Computed values

demicheleite-(I) (BiSI), [100] axis strained uniaxially by -1.5%
functional: DFT (LDA)
average volume per atom: 28.2 Å^3/atom
expt.: unstrained BiSI (Pnma): volume 29.62 Å³/atom (diffraction)

Zn6S5Se (P3m1), -3% biaxial strain in the (0001) plane
functional: DFT-PBEsol
average volume per atom: 18.9 Å^3/atom

AlBN2 (P-6m2)
functional: DFT (LDA)
average volume per atom: 10.7 Å^3/atom

SnCSi2O8 (C2), at 4 GPa
functional: SevenNet-l3i5 (machine-learned potential)
average volume per atom: 11.6 Å^3/atom

Bi2Hg3 (Pn-3m)
functional: MACE-MPA-0 (machine-learned potential)
average volume per atom: 36.3 Å^3/atom

Na3As-type Na3Sb, -0.75% (0001) biaxial strain
functional: PBE+D3(BJ)
average volume per atom: 27.5 Å^3/atom
expt.: unstrained Na3Sb (P63/mmc): volume 29.48 Å³/atom (diffraction)

WC-type NbN (P-6m2), at 6 GPa
functional: DFT-r2SCAN
average volume per atom: 10.7 Å^3/atom
expt.: NbN (P-6m2) at ambient pressure: volume 10.44 Å³/atom (diffraction)

Ga2Th (I4_1/amd), +1.6% (001) biaxial strain
functional: DFT-r2SCAN
average volume per atom: 22.7 Å^3/atom
expt.: unstrained Ga2Th (I41/amd): volume 22.10 Å³/atom (diffraction)

BiOBr (Pnma), +0.75% (001) biaxial strain
functional: DFT-PBEsol
average volume per atom: 21.7 Å^3/atom
expt.: unstrained BiOBr (P4/nmm): volume 20.64 Å³/atom (diffraction)

Zr4HfN5 (R-3m), -1% (0001) biaxial strain
functional: PET-OMat-S (machine-learned potential)
average volume per atom: 11.9 Å^3/atom

GaLuO3 (P6_3/mmc), +0.5% (0001) biaxial strain
functional: DFT-PBEsol
average volume per atom: 11.7 Å^3/atom

Cd4SeTe3 (R-3m)
functional: PET-OMAD-S (machine-learned potential)
average volume per atom: 25.8 Å^3/atom

B1 CdS, geometry optimized from Pmmn
functional: DFT-PBEsol
average volume per atom: 19.7 Å^3/atom
expt.: CdS (F-43m): volume 24.81 Å³/atom (diffraction)

Pb9Si7 (Cm)
functional: DFT-PBEsol
average volume per atom: 30.7 Å^3/atom

Ga2InAs3 (P6_3mc)
functional: GFN1-xTB (tight binding)
average volume per atom: 24.6 Å^3/atom

CdHgSTe (P3m1)
functional: Stillinger-Weber (force field)
average volume per atom: 29.0 Å^3/atom